According to revPBE+D3(BJ), ordered In0.2Ga0.8As (I-4m2, tetragonal) (remark: doubtful: the gap is so narrow that the bands may be inverted) has a directional harmonic mean hole mass ⟨1/mh*⟩⁻¹ of 0.049 m₀.
At the PBE level, AuHgPb8 (C222) (-1.5% biaxial strain in the (010) plane) (remark: doubtful) shows a DOS(EF) of 0.387 states/eV per atom and a ΔE vs. the undeformed cell of 1.793 meV atom⁻¹.
At the PBEsol level, the In-Cu-Ni-Sn compound InCuNiSn (Pmn21, orthorhombic) shows a density of electronic states g(E) within roughly 0.2 eV on either side of the Fermi level of 0.393 states/eV per atom.
According to r2SCAN, ordered Pt2Si0.5Ge2.5 (Imm2, orthorhombic) (with the lattice vectors of Sn4SiGe5) has a calculated band gap of 0.0 eV.
According to rSCAN, CaHfH6 (R-3m) has a density of electronic states g(E) within roughly 0.2 eV on either side of the Fermi level of 0.053 states/eV per atom.
At the MACE-MPA-0 (machine-learned potential) level, HfSn2SiO8 (Cmm2, orthorhombic) shows an E_f of -2.5 eV atom⁻¹.
According to PBE, a sheet of Tl2O (-3% biaxial strain in its plane) has a calculated band gap of 0.9 eV.
At the PBEsol level, the Nb-Mo compound NbMo3 (P4/mmm, tetragonal) shows a volume per atom of 16 Å³ per atom.
According to PBEsol, the indium beryllium arsenide InBeAs (P63/mmc, hexagonal) (remark: doubtful) has a minimum optical phonon frequency ω_min at the Γ point (imaginary modes negative) of 31.89 cm-1.
According to LDA, HfSSe (C2/m, monoclinic) has a calculated band gap of 0.3 eV.
According to AM05, the tantalum carbide Ta8C5 (R-3m, rhombohedral) has a density of electronic states g(E) within roughly 0.4 eV on either side of the Fermi level of 0.427 states/eV per atom.
According to HSE06@PBE, ordered In0.5Al0.5As (P3m1, trigonal) (+2.4% uniaxial strain parallel to [0001]) has a calculated band gap of 0.9 eV.
According to r2SCAN, the magnesium cobalt nickel carbide Mg2Co3Ni3C2 (P-4m2, tetragonal) has a density of electronic states g(E) within roughly 0.2 eV on either side of the Fermi level of 0.535 states/eV per atom.
According to PBEsol, a two-dimensional crystal of CuTeMoO6 has a conduction band minimum below the vacuum level of 6.5 eV.
At the PET-OMat-S (machine-learned potential) level, MnZnSeTe (P3m1, trigonal) (remark: not the ground state; without LO-TO splitting) shows an ω_max(Γ) of 168 cm-1.
At the SevenNet-0 (machine-learned potential) level, the cadmium mercury zinc sulfide Cd4HgZnS6 (Cm, monoclinic) (at a pressure of 4 GPa) shows a volume per atom of 24 Å³ per atom.
At the PBEsol level, RuNi (P3m1) shows a volume per atom of 12 Å³ per atom.
According to PBEsol, ordered K0.5Li0.5Ge (Imm2, orthorhombic) has a minimum optical phonon frequency ω_min at the Γ point (imaginary modes negative) of -27.37 cm-1.
At the PBEsol level, La2Y2Si3 (P-6m2) shows a lattice parameter along the a axis of 4.719 Å, a unit cell dimension c of 11.05 Å, a crystallographic density Dx of 4.207 g/cc and a mean NN distance of 2.755 Å.
At the LDA level, ordered In0.5Ga0.5P (P3m1, trigonal) (biaxially strained by -4.5% in the (0001) plane, cell otherwise fixed) shows a calculated minimum direct band gap of 0.819 eV. Measurements on unstrained In0.5Ga0.5P (alloy, F-43m) find a band gap of 1.9 eV (295 K).
According to PBE, ordered SnS1.75Se0.25 (R3m, rhombohedral) (remark: doubtful) has a directional harmonic mean hole mass ⟨1/mh*⟩⁻¹ of 0.995 m₀.
According to PET-MAD-S 1.6 (machine-learned potential), ordered PbGe0.5Si2.5 (Cm, monoclinic) has an incompressibility of 66 GPa.
At the PBEsol level, ScAlN2 (C2/m) (-3% uniaxial strain along [001]) (remark: without LO-TO splitting) shows an ω_max(Γ) of 736 cm-1.
According to AM05, Ta3CN2 (Amm2, orthorhombic) (remark: doubtful: it includes the strain energy of another functional's geometry) has an E_f of -0.9 eV atom⁻¹.
At the non-SCC DFTB (tight binding) level, w-boron nitride (P63mc, hexagonal) (+3% uniaxial strain parallel to [0001]) shows an effective mass of electrons of 0.54 m₀.
At the SevenNet-l3i5 (machine-learned potential) level, ordered W0.5Mo0.5O3 (P4/nmm, tetragonal) ((001) in-plane biaxial strain of +0.5%) shows a volume per atom of 15 Å³ per atom.
At the PBEsol level, the Pd-Pt-Ni compound Pd2Pt3Ni3 (Pmmm, orthorhombic) shows an E_f of 0.0 eV atom⁻¹.
According to PBE, Ga4As3Bi (Pmm2, orthorhombic) has a volume per atom of 26 Å³ per atom.
At the GLLB-SC level, ordered MgTe0.25Se0.75 (P-43m, cubic) shows an effective mass of electrons of 0.28 m₀.
At the PBE level, the Mn-Fe-Ni compound MnFe3Ni4 (I4/mmm, tetragonal) (+1.5% uniaxial deformation along [001], cell otherwise fixed) shows a mean NN distance of 2.542 Å, a min. Mn–1NN distance of 2.542 Å and a longest Mn bond length in the first coordination shell of 2.547 Å.
At the PBEsol level, the zirconium tin oxide ZrSnO4 (Cmmm, orthorhombic) ((010) in-plane biaxial strain of -2%) shows a ΔE vs. the undeformed cell of 18.79 meV atom⁻¹.
At the PW91 level, the magnesium aluminum hafnium oxide MgAl2HfO6 (P4/mmm, tetragonal) shows a calculated minimum direct band gap of 3.027 eV.